DFT results

Formula, Symmetry, System, experiment, Method, Result
SiCl3, R-3, biaxially strained by -2.4% in the (0001) plane, -, rev-vdW-DF2, average volume per atom 27 Å^3/atom
PtIr3Ge2, P-6m2, -, -, PET-OMat-S (machine-learned potential), average volume per atom 15 Å^3/atom
TiRuSb2O8, Amm2, -, -, SevenNet-0 (machine-learned potential), lowest q = 0 optical phonon frequency ν_opt (minus sign if imaginary) -44.66 cm^-1
Pd4Te3SeBr8, Cm, -, -, r2SCAN+D3(BJ), formation enthalpy -0.5 eV/atom
C4S6, P21/c, biaxially strained by -2% in the (010) plane, "unstrained C4S6 (P21/c): volume 19.03 Å³/atom (293 K, diffraction)", HSE06+D3, average volume per atom 20 Å^3/atom
AgCo2Cu2Al5, C2/m, -, -, r2SCAN, avg. NN distance at the Ag site (10 neighbors) 2.659 Å
Y3PdIn5, P-62m, +0.75% strain applied along the [1-100] axis, -, HSE06, calculated bandgap energy 0.0 eV
C2H4N2S2, P21/c, at 1 GPa, -, LDA, calculated minimum direct band gap 2.070 eV